Simulation summary

Crystal, Symmetry, System, Theory, Remark, Result, experiment
CaBiS2F, P4/nmm, -, rev-vdW-DF2, -, formation energy -1.9 eV/atom, -
hercynite (FeAl2O4), -, uniaxial [110] strain of +2%, DFT (PBE), -, ρ 4.147 g/cc; average nearest-neighbor distance 1.937 Å; shortest Al nearest-neighbour distance 1.924 Å; longest Al bond length in the first coordination shell 1.954 Å; average transverse strain -0.643 %, "unstrained FeAl2O4 (spinel, Fd-3m): density 4.28 g/cm³ (298 K, X-ray)"
SrLiMnAs2, I-4m2, -, PET-OMat-S (machine-learned potential), without LO-TO splitting, highest optical phonon frequency at Γ 403 1/cm, -
In3Ga3N4Sb2, Cm, "+3% biaxial strain in (100), no Poisson relaxation", DFT (PBEsol), -, calculated E_g 0.0 eV, -
stannite-type Cu2ZnSiTe4, -, -, DFT (PBEsol), -, formation energy -0.1 eV/atom, -
TaSiAs, P4/nmm, -, DFT (PBE), -, electronic DOS in a window of about ±0.2 eV centered on the Fermi energy 0.249 states/eV per atom, -
chalcopyrite ZnGeAs2, -, -, DFT (PBEsol), -, calculated E_g 0.1 eV, band gap 1.15 eV
Mn2PdZn, P4/mmm, -, PET-OMat-S (machine-learned potential), not the ground state, lowest Γ-point phonon frequency excluding acoustic modes (imaginary reported as negative) 133.3 1/cm, -
LiLa4CuO8, Cmmm, uniaxial [100] strain of +2.4%, PET-MAD-S 1.6 (machine-learned potential), -, strain energy 3.739 meV atom⁻¹; σ_uniaxial (tensile > 0) 3.826 GPa, -
MnCoNi6, P4/mmm, +4.5% shear deformation between [100] and [001], WC, -, magnetic moment 1.1 Bohr magnetons per atom, -
BiTiO3, R3m, -, MACE-MPA-0 (machine-learned potential), -, lowest Γ-point phonon frequency excluding acoustic modes (imaginary reported as negative) 98.06 1/cm, -
Na2CoGaO4, C2/m, -, PET-OMat-S+D3(BJ) (machine-learned potential), -, bulk modulus B 130 GPa, -